| crystal | space group | experiment | method | volume [Å³ per atom] |
|---|---|---|---|---|
| pyrite-type MgTe2 | Pa-3 | volume = 28.89 Å³/atom (diffraction) | r2SCAN+rVV10 | 29.1 |
| intermetallic Rh3Ga | I4/mmm, No. 139 | - | r2SCAN | 13.7 |
| intermetallic MgTiZnIn | Pmmm, No. 47 | - | r2SCAN | 18.1 |
| Sr2NiTaO6 | I4/m | - | r2SCAN+U | 12.1 |